Computed values

rhombohedral In4Te3 (space group R-3m, #166) by PET-OMAD-S (machine-learned potential) -> formation energy per atom -0.26 eV/atom [experiment: In4Te3 (Pnnm): formation enthalpy = -235.5 kJ/mol (powder, 298.15 K, bomb calorimetry of the reaction with Te to InTe)]